Simulation summary

[PBEsol] Cu2 Ga3 Sc6 Sn1 (I4mm, No. 107): E_f = -0.52 eV per atom
[PET-MAD-S 1.6 (machine-learned potential)] T′-La2CuO4 (I4/mmm): volume per atom = 14.2 Å3/atom [measured: La2CuO4 (Cmce): volume 13.63 Å³/atom (diffraction)]
[r²SCAN] Mg3 S6 Se2 Zn5 (P3m1, No. 156): average electron effective mass = 0.22 m0
[AM05] Co1 Nb3 (P4/mmm, No. 123), using the Nb3Ru cell parameters: average DOS within approximately ±0.2 eV of the Fermi level = 0.899 states/eV per atom, average band velocity magnitude at E_F = 3.740 10⁵ m/s, spin polarization P close to the Fermi level = 15.36 %, highest spin magnetic moment among all atomic sites = 0.964 μ_B
[revPBE0] In2Al4As3P3 (P3m1), -1.5% biaxial strain in the (0001) plane: calculated smallest valence-to-conduction band gap at the same k-point = 2.612 eV
[MACE-MPA-0 (machine-learned potential)] LaFe2Si2N (Cmmm) (remark: not the ground state; doubtful): bulk modulus B_0 = 143 GPa
[EAM (force field)] Ni4 Ti3 (I4/mmm, No. 139), using the Ti3Pd4 cell parameters: bulk modulus B_0 = 70 GPa
[HSE06+D3(BJ)] YOI (R-3m), +1.2% biaxial strain in the (0001) plane: calculated band gap = 3.34 eV
[PBEsol] La2 Li1 Nb1 O6 (P2_1/c, No. 14): calculated band gap = 3.46 eV
[PET-OMat-S (machine-learned potential)] Mo3 Ti4 (I4/mmm, No. 139): volume per atom = 16.4 Å3/atom
[MACE-MPA-0 (machine-learned potential)] HfNbCS (P63mc): volume per atom = 14.2 Å3/atom
[r2SCAN-L] Li2NbVSe4 (P-6m2) (remark: doubtful: the gap is so narrow that the bands may be inverted): average electron effective mass = 1.09 m0